Calculated properties

orthorhombic Ru<sub>4</sub>Nb<sub>2</sub>TaTi [Amm2], at 6 GPa; PBE; calculated bandgap energy: 0.00 eV
cubic barium titanium oxide, ε<sub>biax</sub> = +3% in the (001) plane; WC; calculated E<sub>g</sub> (direct): 1.720 eV; vs measured: unstrained BaTiO3 (Pm-3m): band gap = 3.41 eV (thermal gap from high-temperature equilibrium conductivity (above 600 C), conductivity minimum vs PO2)
HfSTe, ultrathin sheet, in-plane ε<sub>xx</sub> = ε<sub>yy</sub> = +1.2%; PBEsol (remark: doubtful); work function: 4.68 eV
tetragonal CaNa<sub>2</sub>OF<sub>2</sub> [P4/mmm]; GW (G₀W₀@PBEsol); calculated E<sub>g</sub> (direct): 4.664 eV
orthorhombic CoFe<sub>2</sub>Mn [Pmmm]; MACE-MPA-0 (machine-learned potential); cell volume per atom: 11.6 Å³ per atom
orthorhombic gold dioxide [Cmcm]; PBE+D3(BJ); density of states within about 0.2 eV of the Fermi energy: 0.787 states/eV per atom
trigonal IrRu<sub>2</sub> [P-3m1]; PBE; formation energy per atom: 0.02 eV atom⁻¹
cubic argentous oxide; rSCAN; cell volume per atom: 17.9 Å³ per atom; vs measured: volume = 17.98 Å³/atom (diffraction)
tetragonal PbTiBa<sub>2</sub>O<sub>6</sub> [P4/mmm]; SevenNet-0 (machine-learned potential); Voigt–Reuss–Hill shear modulus: 74.48 GPa; polycrystalline Young's modulus (Hill): 185.4 GPa; second-order elastic constant C<sub>11</sub>: 224.1 GPa; second-order elastic constant C<sub>12</sub>: 74.61 GPa; second-order elastic constant C<sub>13</sub>: 69.47 GPa; second-order elastic constant C<sub>33</sub>: 215.8 GPa
trigonal VInC<sub>2</sub> [P3m1], P3m1-type order, 10% pairs of dissimilar atoms; PBE (remark: doubtful: a label or description may not fit the structure that was computed); calculated bandgap energy: 0.00 eV
trigonal ordered In<sub>0.5</sub>Sc<sub>0.5</sub>N [P3m1]; GW (G₀W₀@PBE); calculated bandgap energy: 2.12 eV
monoclinic ordered InAs<sub>0.5</sub>Sb<sub>0.5</sub> [Cc]; PBE; formation energy per atom: -0.15 eV atom⁻¹
trigonal Be<sub>5</sub>CdSe<sub>6</sub> [P3m1]; PET-OMAD-S (machine-learned potential); second-order elastic constant C<sub>44</sub>: 32.27 GPa; ν<sub>VRH</sub>: 0.263; speed of sound (longitudinal, polycrystalline): 5.055 km s⁻¹; S-wave velocity of the polycrystalline material: 2.866 km s⁻¹; θ<sub>D</sub>^el: 358.5 K
orthorhombic zirconium pentatelluride [Cmcm], uniaxial strain ε = +1% along [100]; PET-OMat-S+D3(BJ) (machine-learned potential); strain energy E<sub>s</sub>: 0.470 meV per atom; axial stress under uniaxial loading (tensile positive): 0.477 GPa
monoclinic ordered In<sub>0.5</sub>Ga<sub>0.5</sub>P [Cm], uniaxial strain ε = +1.5% along [100]; PBE; electron effective mass: 0.07 mₑ; vs measured: In0.5Ga0.5P (alloy, F-43m): electron mass = 0.092 m_e (film, optically detected cyclotron resonance)
tetragonal SnMnAg<sub>2</sub>S<sub>4</sub> [I-42m], ε<sub>biax</sub> = -2% in the (001) plane; PBEsol; cell volume per atom: 22.3 Å³ per atom